First-principles data

Task: estimate the HSE06 result for tetragonal Mo$_2$P (I4/mcm, tetragonal).
Answer: D(E) averaged from about 0.2 eV below to about 0.2 eV above E$_F$ 0.480 states/eV per atom

Q: What does HSE06 give for Zr2Ti2Fe2As3 (Ima2)?
A: The D(E) averaged from about 0.4 eV below to about 0.4 eV above E$_F$ is 0.344 states/eV per atom.

Task: estimate the HSE06 result for AgCdGaTe2Se (Cc) (-3% biaxial strain in the (100) plane).
Answer: longest Cd bond length in the first coordination shell 2.837 Å and lattice strain perpendicular to the (100) planes 2.553 %

Task: estimate the HSE06 result for orthorhombic Pb$_3$SnS$_4$ (Pmma, orthorhombic).
Answer: computed E$_g$ 0.7 eV

Task: estimate the r²SCAN result for KRuO3 (P21/c) (+1% biaxial strain in the (001) plane).
Answer: average in-plane stress (tensile positive) 0.543 GPa

Q: What does PBEsol+D3(BJ) give for orthorhombic Au$_2$CdGeSe$_4$ (Amm2, orthorhombic)?
A: The computed E$_g$ is 0.0 eV.

Q: What does optB88-vdW give for Ca3La6BC2Ge3 (C2/m) (remark: doubtful: it includes the strain energy of another functional's geometry)?
A: The formation enthalpy is -0.4 eV per atom.

Task: estimate the PBEsol result for trigonal Ga$_2$B$_2$As$_3$Sb (P3m1, trigonal) (+1% isotropic strain within the (10$\bar{1}$0) plane).
Answer: D(E) averaged from about 0.2 eV below to about 0.2 eV above E$_F$ 0.225 states/eV per atom, ΔE vs. the undeformed cell 1.626 meV atom⁻¹ and average in-plane stress (tensile positive) 1.464 GPa

Q: What does PBEsol give for In2Ga3As2Bi3 (Imm2) (-0.75% biaxial strain in the (001) plane)?
A: The cell volume per atom is 30 Å³/atom.

Q: What does PBEsol+SOC give for NiPt3 (P4/mmm) (remark: not the ground state)?
A: The magnetic moment is 0.3 μB/atom.

Measurements on HfGeO4 (I41/a) find a bulk modulus of 242 GPa (high-pressure angle-dispersive powder X-ray diffraction).
Q: What does r²SCAN give for tetragonal HfGeO$_4$ (I4$_1$/amd, tetragonal)?
A: The bulk modulus K is 222 GPa.

Task: estimate the HSE06 result for orthorhombic Fe$_2$Co$_3$MnNi$_2$ (Cmmm, orthorhombic) (remark: not the ground state).
Answer: magnetic moment 2.0 μB/atom

Q: What does PBEsol give for monoclinic MgAg$_5$ (C2/m, monoclinic)?
A: The minimum optical phonon frequency ω$_{min}$ at the Γ point (imaginary modes negative) is 86.56 cm^-1.

Task: estimate the GLLB-SC result for gamma-TeO$_2$ (strained +6.75% in shear between [010] and [100]).
Answer: electron effective mass m* 0.77 m₀

Q: What does LDA give for Pb7Se6Te (C2/m) (remark: doubtful: the gap is so narrow that the bands may be inverted)?
A: The harmonic mean of the directional hole effective masses is 0.111 m₀.

Task: estimate the LDA result for trigonal Ga$_2$Al$_4$Sb$_3$As$_3$ (P3m1, trigonal).
Answer: harmonic mean of the directional hole effective masses 0.167 m₀

Q: What does PET-OMat-S (machine-learned potential) give for orthorhombic Ni$_6$Cu$_5$Al (Immm, orthorhombic)?
A: The cell volume per atom is 11 Å³/atom.

Task: estimate the DSH result for monoclinic C$_8$H$_6$N$_2$S$_6$ (P2$_1$/c, monoclinic).
Answer: computed E$_g$ 1.7 eV

Q: What does TM give for tetragonal Ni$_3$FeS$_4$ (I$\bar{4}$2m, tetragonal)?
A: The D(E) averaged from about 0.2 eV below to about 0.2 eV above E$_F$ is 0.904 states/eV per atom.

Q: What does r²SCAN give for tetragonal Cr$_7$Pt (I4/mmm, tetragonal) (remark: doubtful)?
A: The computed E$_g$ is 0.0 eV.

Task: estimate the PBEsol result for tetragonal KAlTe$_2$ (I4/mcm, tetragonal).
Answer: formation enthalpy -0.8 eV per atom

Q: What does SevenNet-0 (machine-learned potential) give for Y4Ta2O11 (P-1)?
A: The formation enthalpy is -3.4 eV per atom.

Task: estimate the r²SCAN result for alpha-SrSiO$_3$ (C2/c, monoclinic) (ε = +2.4% along [010], all other strain components zero).
Answer: ΔE vs. the undeformed cell 2.593 meV atom⁻¹ and σ (uniaxial, tension positive) 2.610 GPa

Task: estimate the HSE06 result for cubic V$_7$Ru (Im$\bar{3}$m, cubic).
Answer: D(E) averaged from about 0.2 eV below to about 0.2 eV above E$_F$ 1.117 states/eV per atom

Q: What does HSE06+D3 give for cubic GeH$_4$ (I$\bar{4}$3m, cubic)?
A: The theoretical density is 1.620 g/cm^3 and the average distance from each atom to its closest neighbor is 1.523 Å.

Q: What does r²SCAN give for IrNi6Au (P4/mmm) (on the lattice of IrNi6Cu)?
A: The magnetic moment is 0.7 μB/atom.

Task: estimate the rev-vdW-DF2 result for monoclinic InTeCl (C2/m, monoclinic).
Answer: cell volume per atom 35 Å³/atom

Q: What does PBE+U give for Ruddlesden-Popper Sr$_3$Mn$_2$O$_7$?
A: The a-axis lattice constant is 3.849 Å and the cell parameter along the c axis is 20.30 Å.

As measured, unstrained CdSe (P63mc) has a hole mass of 0.6 m_e (density-of-states).
Q: What does SCAN give for zinc-blende CdSe (+1.6% isotropic strain within the (110) plane)?
A: The harmonic mean of the directional hole effective masses is 0.216 m₀, the ΔE vs. the undeformed cell is 3.269 meV atom⁻¹ and the average in-plane stress (tensile positive) is 1.253 GPa.

Q: What does HSE06 give for GeSiC2 (R3m) (at 3 GPa)?
A: The computed E$_g$ is 0.0 eV.

Q: What does HSE06 give for monoclinic Ba$_5$MgTe$_5$S (Cm, monoclinic)?
A: The computed direct band gap is 2.572 eV.

Experiment gives MoAl5 (R-3c) a volume of 15.47 Å³/atom (diffraction).
Q: What does PET-MAD-S 1.6 (machine-learned potential) give for rhombohedral MoAl$_5$ (R$\bar{3}$c, rhombohedral)?
A: The cell volume per atom is 15 Å³/atom.